AgTiO2F in Ima2 | DFT-r2SCAN | electronic permittivity by r2SCAN: 5.55
rhombohedral Li6LaSb3 in R-3m | DFT-r2SCAN | electronic permittivity by r2SCAN: 11.41
Sc4InN5 in I4/m | DFT-r2SCAN | electronic permittivity by r2SCAN: 8.70
rhombohedral Ba3W2O9 in R-3c | DFT-r2SCAN | electronic permittivity by r2SCAN: 3.91
triclinic Si2As2H7 in P-1 | DFT-r2SCAN | electronic permittivity by r2SCAN: 3.45
BaCu2SnS4 in P3121 | DFT-r2SCAN | electronic permittivity by r2SCAN: 7.85; vs experimental value: BaCu2SnS4 (trigonal P31): electronic permittivity = 4.8 (film, spectroscopic ellipsometry)
tetragonal Cu2MgO4 in I41/a | DFT-r2SCAN | electronic permittivity by r2SCAN: 9.08
trigonal ordered InSe0.5S0.5 in P3m1 | DFT-r2SCAN | electronic permittivity by r2SCAN: 6.38